First-principles data

According to DFT-HSE06, a sheet of MoS2 (-1.5% uniaxial strain along a shortest lattice vector) has a theoretical energy gap of 2.2 eV.

According to GLLB-SC, Al4AsSb3 (Cm) (biaxially strained by +1.5% in the (010) plane) has a hole conductivity effective mass (directional harmonic mean) of 0.224 m_0.

According to DFT-PBE, the potassium silver cobalt fluoride K2AgCoF6 (Fm-3m) has a heat of formation of -2.1 eV/atom.

According to DFT-PBEsol, Fe2CoPt2Ru3 (Pmm2) has a heat of formation of 0.1 eV/atom.

At the PW91 level, the Ti-Ag-Al compound TiAgAl2 (P3m1) shows a density of states N(E) averaged over approximately EF ± 0.2 eV of 0.947 states/eV per atom.

At the DFT (LDA) level, TiSn3S2Se6 (P3m1) (P = 4.5 GPa) shows a mean atomic volume of 21 Å³/atom.

At the DFT-PBE level, Zn5S3Se2 (R3m) shows a volumetric mass density of 4.483 g/cm^3, an average distance from each atom to its closest neighbor of 2.380 Å, an a-axis length of 3.932 Å, a cell parameter along the c axis of 48.21 Å and a mean bond length between the Zn site and its 4 nearest neighbours of 2.410 Å.

According to DFT-PBE, Li2MgNb2O7 (I4/mmm) (remark: without LO-TO splitting) has a top zone-centre optical mode of 805 cm⁻¹.

At the PET-OMAD-S (machine-learned potential) level, Mg4SSeTe2 (Pmm2) shows a mean atomic volume of 28 Å³/atom.

At the EAM (force field) level, the Mg-Cu compound Mg2Cu (P6_222) (remark: doubtful: it relaxed to a cell whose proportions differ from the given one's by over 8%) shows a mean atomic volume of 20 Å³/atom. When Mg2Cu (Fddd) is measured, the volume is 18.22 Å³/atom (diffraction).

At the DFT-PBE level, the cadmium zinc oxide CdZn3O4 (Cm) (uniaxially strained by +2% along [100]) shows an a-axis length of 12.63 Å, a b lattice parameter of 3.344 Å, a cell parameter along the c axis of 5.862 Å, a volumetric mass density of 5.706 g/cm^3, an average distance from each atom to its closest neighbor of 2.030 Å and a min. Zn–1NN distance of 1.984 Å.

At the LAK level, PbGe7 (Pmm2) (remark: doubtful: it includes the strain energy of another functional's geometry) shows a heat of formation of 0.2 eV/atom.